DFT results

Crystal	Symmetry	System	Method	Remark	Result	expt.
NiPSe3	R3, No. 146	-	rev-vdW-DF2	-	computed Eg 0.22 eV	NiPSe3 (C2/m): optical gap = 1.2 eV
zinc blende InSb	F-43m, No. 216	-1% uniaxial strain along [001]	PET-OMat-S (machine-learned potential)	without LO-TO splitting	highest optical phonon frequency at Γ 162 cm^-1	unstrained InSb (F-43m): highest zone-centre phonon = 184.8 cm⁻¹